Simulation summary

DFT (PBE) predicts that WCr3B4 [Imm2] (no spin) has a K_0 of 310 GPa.
r2SCAN meta-GGA predicts that cubic MgTi3C [No. 221] has a K_0 of 140 GPa.
r2SCAN+rVV10 predicts that NaCrSi2O6 pyroxene has a K_0 of 135 GPa. In experiments on it, the bulk modulus is 134 GPa (with a fitted pressure derivative of 2.0, by high-pressure x-ray diffraction, on a single crystal).
r2SCAN+rVV10 gives spinel CdAl2O4 a K_0 of 199 GPa.
r2SCAN meta-GGA predicts that hexagonal SrAlGe [No. 194] has a K_0 of 52 GPa.
r2SCAN+rVV10 gives rhombohedral TlSbTe2 [No. 166] a K_0 of 36 GPa.
r2SCAN meta-GGA gives V2Ni3Si [R-3m] a K_0 of 199 GPa.
r2SCAN meta-GGA gives Gd3Ag7In2 [I4/mmm] a K_0 of 82 GPa.